DFT results

compound & space group & case & functional & remark & result & experiment \\
\hline
Ga2SnTe & I-42d & - & r2SCAN & - & D$_{calc}$ 5.33 g/cm^3; ΔE vs. competing phases 36 meV/atom; cohesive energy (E$_{coh}$) 2.98 eV/atom & - \\
ErMoF$_6$ & #225 & - & r2SCAN+U & - & D$_{calc}$ 4.23 g/cm^3; ΔE vs. competing phases 50 meV/atom & - \\
Ti$_6$In$_2$O & #225 & - & HSE06 & - & theoretical smallest valence-to-conduction band separation at the same k-point 0.35 eV; theoretical band-gap energy (incl. SOC) 0.32 eV & - \\
AsSe2 & C2 & (001) surface & r2SCAN+rVV10 & - & χ (semilocal DFT) 4.15 eV; semilocal ionisation potential IP = E$_{vac}$ − E$_V$ 5.01 eV & - \\
Cu$_2$InAlTe$_4$ & #82 & substitutional Pt on the Cu site ($\mathrm{Pt_{Cu}}$) & the study of a defect (r2SCAN+rVV10, along one configuration coordinate) & - & full width at half maximum of the defect emission at 300 K 0.14 eV & - \\
CaB2C2 & I4/mcm & - & r2SCAN & - & cell volume per atom 10.6 Å³/atom & - \\
Ge2As2Se5 & P-3m1 & interstitial O & r2SCAN+rVV10, against HSE06's band edges & - & defect acceptor level above the valence band edge 0.09 eV; depth ΔE of the deepest defect level from the closer of E$_c$ and E$_v$ 0.09 eV & - \\
KNaLaNbO$_5$ & #129 & - & HSE06 & - & theoretical smallest valence-to-conduction band separation at the same k-point 5.15 eV; D$_{calc}$ 4.46 g/cm^3; ΔE vs. competing phases -26 meV/atom & - \\
BaBe$_2$N$_2$ & #140 & - & r2SCAN & - & compression modulus 105 GPa & - \\
UCoAl & #189 & - & r2SCAN & - & D$_{calc}$ 10.68 g/cm^3; ΔE vs. competing phases 69 meV/atom; cohesive energy (E$_{coh}$) 4.88 eV/atom; density of states at the Fermi energy 0.80 per eV per atom & - \\
Sc$_{16}$Cu$_{32}$AgGa$_{15}$ & #229 & - & r2SCAN & - & E$_f$ -0.38 eV/atom & - \\
ZrZn & Pm-3m & (211) surface & r2SCAN & - & surface energy σ 1.90 J m⁻² & - \\
M-YTaO$_4$ & - & - & r2SCAN & without LO-TO splitting & maximum zone-center phonon frequency (no LO-TO splitting) 815 cm⁻¹ & highest zone-centre phonon 825 cm⁻¹ (powder, Raman at room temperature) \\
Mn$_2$Al$_5$ & #194 & - & r2SCAN & - & E$_f$ -0.23 eV/atom & - \\
MgScAlO$_4$ & #11 & - & r2SCAN & - & theoretical smallest valence-to-conduction band separation at the same k-point 4.95 eV & - \\
Y$_3$Fe$_5$O$_{12}$ & #230 & - & r2SCAN & - & OH* binding free energy ΔG_OH 0.34 eV; η$_{OER}$ 0.42 V; Gibbs free energy change for converting adsorbed OH to adsorbed O 1.63 eV; absolute deviation of ΔG_O − ΔG_OH from 1.6 eV 0.03 eV & - \\